DFT results

formula	space group	case	theory	remark	result	lab value
Ag4Bi	C2/m	-	PET-MAD-S 1.6 (machine-learned potential)	-	V/N 19.9 Å³/atom	-
alpha-magnesium pyrovanadate	-	-3% uniaxial strain along [010]	N12	-	V/N 11.4 Å³/atom	unstrained Mg2V2O7 (P21/c): volume = 11.74 Å³/atom (diffraction)
TiRuSi	Pnma	+2% uniaxial strain along [010]	HSE12s	-	V/N 14.3 Å³/atom	unstrained TiRuSi (Ima2): volume = 14.16 Å³/atom (diffraction)
In4B3P6Sb	R3m	-	HSE06 hybrid DFT	-	theoretical band gap Eg 0.16 eV	-
CaScAl6	P4/mmm	-	HSE06 hybrid DFT	-	theoretical band gap Eg 0.00 eV	-
Mg2Cd3ZnO6	P2/m	-	PBE0@PBE	-	theoretical band gap Eg 2.21 eV	-
BaIrRhO6	P-31m	-	SevenNet-l3i5 (machine-learned potential)	-	single-crystal elastic constant C44 28.52 GPa; Poisson's ratio from the Hill-averaged bulk and shear moduli 0.329; isotropic aggregate VP 4.260 km s⁻¹; transverse elastic wave velocity in the polycrystal 2.149 km s⁻¹; Debye temperature ΘD from the average sound velocity 288.3 K	-
RbMgBiCl6	P312	-	r2SCAN meta-GGA	-	absorption edge at α = 10 μm⁻¹ 4.530 eV; 589 nm reflectivity 8.990 %; refractive index at 589 nm 1.856; k at 589 nm 0.000; refractive index at 193 nm 1.259; k at 193 nm 1.229	-
MnAu2Sn	Fm-3m	-	DFT (PBEsol)	-	largest local magnetic moment (spin contribution) 3.898 Bohr magnetons	-
ScAl2CNO	R-3m	-	r2SCAN meta-GGA	-	electron effective mass 0.94 mₑ	-
MgCd3ZnS3Se2	Cm	Cm order with 42% unlike pairs	DFT (PBEsol)	doubtful: it relaxed to a cell whose proportions differ from the given one's by over 8%	theoretical band gap Eg 1.12 eV	-
Li2HgSiS2Se2	Fmm2	-	QSGW	-	theoretical band gap Eg 3.08 eV	-
TaNbMo2	Pmmm	-3% biaxial strain in the (010) plane	r2SCAN meta-GGA	-	lattice parameter a 3.120 Å; b lattice parameter 4.625 Å; c-axis lattice parameter 4.500 Å; crystal density 11.91 g/cm³; avg. NN distance rNN 2.738 Å; shortest Nb nearest-neighbour distance 2.738 Å	-
InAl5As3Bi3	P3m1	on the lattice of InAl5As3Sb3	r2SCAN meta-GGA	-	modulus of rigidity (Hill average) 31.92 GPa; polycrystalline Young's modulus (Hill) 82.36 GPa; single-crystal elastic constant C11 113.8 GPa; single-crystal elastic constant C12 43.17 GPa; single-crystal elastic constant C13 37.39 GPa	-
SrPtCl6	R-3m	on the lattice of SrPtBr6	rVV10	doubtful	electron effective mass 0.55 mₑ	-
Ti5Rh3	Im-3m	-	HSE06 hybrid DFT	-	density of electronic states g(E) within roughly 0.2 eV on either side of the Fermi level 0.911 states/eV per atom; modulus of rigidity (Hill average) 31.64 GPa; polycrystalline Young's modulus (Hill) 89.90 GPa; single-crystal elastic constant C11 217.0 GPa; single-crystal elastic constant C12 174.0 GPa; single-crystal elastic constant C44 41.05 GPa	-
SnGe3Si6	R3m	-	r2SCAN meta-GGA	doubtful: the gap is so narrow that the bands may be inverted	hole eff. mass (directional harmonic avg.) 0.182 mₑ	-
CaW2O6	P-31m	-	vdW-DF2	doubtful: it relaxed to a cell whose proportions differ from the given one's by over 8%	formation energy -2.62 eV/atom	-
C2H3P	Cmc2_1	-	vdW-DF2	-	theoretical band gap Eg 3.36 eV	-
SnGe2SeTe2	Cm	-1.5% uniaxial strain along [010]	DFT (PBEsol)	doubtful: the gap is so narrow that the bands may be crossed or inverted	theoretical band gap Eg 0.04 eV	-
Rh3GaC	Pm-3m	-	SOGGA	-	modulus of rigidity (Hill average) 91.10 GPa; polycrystalline Young's modulus (Hill) 244.5 GPa; single-crystal elastic constant C11 431.2 GPa; single-crystal elastic constant C12 170.7 GPa; single-crystal elastic constant C44 71.49 GPa; Poisson's ratio from the Hill-averaged bulk and shear moduli 0.342	-
TiSiC2	Pmm2	-	vdW-DF	-	density of electronic states g(E) within roughly 0.2 eV on either side of the Fermi level 0.396 states/eV per atom; ⟨vF⟩ 4.622 10⁵ m/s	-
Y4Hf3Zr3O18	Cm	at 2.5 GPa	MS2	-	V/N 13.8 Å³/atom	-
Cr3Mo3Si2	R-3	+2% uniaxial strain along [1-100], other dimensions held	CHGNet 0.3.0 (machine-learned potential)	-	strain energy Es 4.480 meV/atom; tension-positive uniaxial stress 5.233 GPa	-